Computed values

crystal  space group  system  theory  remark  result  experimental value
orthorhombic lanthanum indate  Pnma  -0.75% uniaxial strain along [100]  DFT (r2SCAN)  -  E(ε) − E(0) 0.393 meV per atom; stress along the uniaxial loading direction (positive for tension) -1.190 GPa  -
Cl2SSr2  P-3m1  -  TASK  doubtful  directionally averaged hole effective mass (harmonic mean) 1.637 m_e  -
Br3ClLu2S4Sc2  Fmm2  -  SCAN+rVV10  doubtful: the cell isn't fully relaxed  E_form -2.30 eV per atom  -
YMgPd6  P4/mmm  on the lattice of CaMgPd6  DFT (LDA)  -  D(E) averaged from about 0.2 eV below to about 0.2 eV above EF 0.897 states/eV per atom  -
BaCdSr2  P4mm  -  DFT (r2SCAN)  -  E_form -0.18 eV per atom  -
V2H  C222  -  DFT (LDA)  -  D(E) averaged from about 0.2 eV below to about 0.2 eV above EF 0.639 states/eV per atom; mean magnitude of the group velocity on the Fermi surface 3.625 10⁵ m/s  -
CdMg6Zn3  Cm  -  DFT-PBEsol  doubtful: it relaxed to a cell whose proportions differ from the given one's by over 8%  atomic volume 19.8 A^3/atom  -
Al2MgSSe3  Cm  -  DFT (r2SCAN)  -  highest Gamma-point phonon wavenumber of the calculated cell 442.6 cm-1; mixing enthalpy with respect to P-42m MgAl2Se4 and P-42m MgAl2S4 4.304 meV per atom  -
PtNi  R-3m  -  hybrid DFT (HSE06)  without LO-TO splitting  highest optical phonon frequency at Γ 228 cm-1  -
CTiV  P4/nmm  on the lattice of TiVN  SOGGA  -  D(E) averaged from about 0.2 eV below to about 0.2 eV above EF 0.736 states/eV per atom  -
BaLaS2F  P4/nmm  -1% biaxial strain in the (100) plane  DFT (r2SCAN)  -  theoretical bandgap 0.79 eV  -
Ge2LaMgPd2  P-3m1  -  SevenNet-l3i5 (machine-learned potential)  -  E_form -0.78 eV per atom  -
HfP2V3  I4mm  -  DFT-PBEsol  -  atomic volume 13.6 A^3/atom  -
NbVAl2  I4/mmm  -  OFR2  doubtful: it includes the strain energy of another functional's geometry  E_form -0.28 eV per atom  -
tin sesquioxide (Sn2O3)  P21/c  -2.25% biaxial strain in the (001) plane, other dimensions held  DFT-PBEsol  -  static relative permittivity 22.0  -
NiAs-type niobium monosulfide  -  -2% uniaxial strain along [1-100]  HISS  -  atomic volume 15.0 A^3/atom  unstrained NbS (P63/mmc): volume 15.42 Å³/atom (diffraction)
Mo2Si  I4/mcm  -  DFT (r2SCAN)  -  atomic volume 14.4 A^3/atom  -
GeMgO8P2  C2/m  -  DFT-PBEsol  without LO-TO splitting  highest optical phonon frequency at Γ 1206 cm-1  -
beta-tin nitride  P63/m  -  DFT-PBEsol  -  C44 33.76 GPa; highest Gamma-point phonon wavenumber of the calculated cell 760.8 cm-1; Hill-averaged Poisson ratio 0.375; Vickers hardness HV from an empirical formula 4.751 GPa; isotropic aggregate VP 5.158 km s⁻¹; polycrystalline shear wave velocity 2.310 km s⁻¹  Sn3N4 (Fd-3m): Vickers hardness 11 GPa (load 1 N)
Al3IrNiRu  P3m1  -  DFT-PBEsol  without LO-TO splitting  highest optical phonon frequency at Γ 352 cm-1  -
O5SSeTl2  P1  -  DFT (LDA)  -  conduction-band effective mass 2.09 m_e  -
CsI2Li  Immm  -  DFT (r2SCAN)  -  atomic volume 43.1 A^3/atom  -
barium metatantalate (BaTa2O6)  C2/m  -  DFT (r2SCAN)  -  D_calc 7.008 g/cc; average nearest-neighbor distance 1.968 Å; a-axis length 9.927 Å; cell length b 3.901 Å; c lattice constant 7.872 Å; lattice parameter β (conventional cell) 112.3 deg  BaTa2O6 (hexagonal, P6/mmm): density 7.65 g/cm³ (experimental density)
S6Sn3Te2Ti  P3m1  -  r²SCAN+D3(BJ)  -  atomic volume 24.2 A^3/atom  -